DFT (PBE) gives γ-TiCu (P4/nmm, #129) a cell volume per atom of 14.5 Å3/atom. When it is measured, the volume is 14.22 Å³/atom (diffraction).